Computed values

orthorhombic ZnGeN2 [Pna21], +0.75% uniaxial strain along [100]
functional: HSE06
calculated direct band gap: 3.260 eV
expt.: unstrained ZnGeN2 (Pna21): band gap = 3.42 eV (powder)

triclinic CH3N3O2Se [P-1], at 4 GPa
functional: PBEsol+D3(BJ)
calculated direct band gap: 3.510 eV

tetragonal GaHg2LiTe4 [I-42m]
functional: TM
calculated direct band gap: 0.694 eV

orthorhombic Sc2BaB2O7 [Cmcm]
functional: HSE06
calculated direct band gap: 6.644 eV

C8H6O2 [P21/c]
functional: HSE06+D3
calculated direct band gap: 3.843 eV

Li4Sr4Bi3Sb [I4mm], +1.5% uniaxial strain along [100], other dimensions held
functional: GW (G₀W₀@r2SCAN)
calculated direct band gap: 1.508 eV

tetragonal B4P3As [I-42m], -3% uniaxial strain along [001]
functional: PBEsol
calculated direct band gap: 0.759 eV

trigonal ZnCd3SSe3 [P3m1], +1.5% uniaxial strain along [1-100]
functional: PBEsol
calculated direct band gap: 0.471 eV

Ca3WO6 [P21/c], at 1.5 GPa
functional: RS-DDH
calculated direct band gap: 5.543 eV

orthorhombic Al5Sb3Se3 [Pmm2]
functional: RS-DDH
calculated direct band gap: 1.476 eV

rhombohedral MoH3F3 [R3m], at 4 GPa
functional: GW (G₀W₀@PBE)
calculated direct band gap: 5.099 eV

KTaI6 [C2/m]
functional: PBE0
calculated direct band gap: 2.643 eV

monoclinic Zr3Hf3Y4O18 [Cm], at 7.5 GPa
functional: HSE06
calculated direct band gap: 4.515 eV
hole conductivity effective mass (directional harmonic mean): 1.263 m_e

monoclinic Hg4SnZnS2Se4 [Cm]
functional: r2SCAN
calculated direct band gap: 0.892 eV

TeAsBr [P3m1]
functional: HSE06+D3
calculated direct band gap: 1.581 eV
hole conductivity effective mass (directional harmonic mean): 0.688 m_e

Hf3Si2O10 [R-3m]
functional: r2SCAN
calculated direct band gap: 2.591 eV

tetragonal AlGaZnS4 [I-4], -2.4% biaxial strain in the (001) plane
functional: PBEsol+D3(BJ)
calculated direct band gap: 2.834 eV

tetragonal Al5As4P [I-4]
functional: QSGW
calculated direct band gap: 2.841 eV

monoclinic TlHCl2 [P21/m]
functional: HSE06
calculated direct band gap: 4.424 eV

monoclinic HgMg2S2Te [Cm]
functional: CAM-B3LYP
calculated direct band gap: 4.622 eV

orthorhombic Sc2Ba2O5 [Pbam], at 2 GPa
functional: RS-DDH
calculated direct band gap: 4.904 eV
median of the optical transition energies: 10.49 eV

orthorhombic SnCaS3 [Cmcm], on the lattice of SrSnS3
functional: HSE06
calculated direct band gap: 1.256 eV
expt.: SnCaS3 (orthorhombic, Pnma): band gap = 1.72 eV (film)

orthorhombic ZrSrO3 [Pnma], +1% biaxial strain in the (100) plane
functional: GLLB-SC
calculated direct band gap: 6.842 eV

monoclinic BeAs2 [C2/c]
functional: optB88-vdW
calculated direct band gap: 0.427 eV

orthorhombic Al4BPAs4 [Imm2]
functional: evGW0@r2SCAN
calculated direct band gap: 1.558 eV

rhombohedral HgPtF6 [R-3]
functional: DD-RSH-CAM
calculated direct band gap: 6.120 eV

rhombohedral Ca2TlKBr6 [R3], on the lattice of KTlPb2Br6
functional: sX-LDA
calculated direct band gap: 4.772 eV
median of the optical transition energies: 8.236 eV

C8O4Se2 [Pnnm]
functional: DD-RSH-CAM
calculated direct band gap: 3.326 eV

orthorhombic Al2Se3 [Pna21]
functional: HLE17
calculated direct band gap: 1.326 eV
expt.: Al2Se3 (defect wurtzite, P63mc): band gap = 3.1 eV (300 K)

C20Br14N4 [P-1], at 3 GPa
functional: DD-RSH-CAM
calculated direct band gap: 2.707 eV

tetragonal CO2 [P42/mnm], at 2 GPa
functional: HISS
calculated direct band gap: 10.10 eV
hole conductivity effective mass (directional harmonic mean): 2.388 m_e

Mg3BN3 [P4/mmm], +1.5% biaxial strain in the (100) plane, other dimensions held
functional: evGW@r2SCAN
calculated direct band gap: 2.309 eV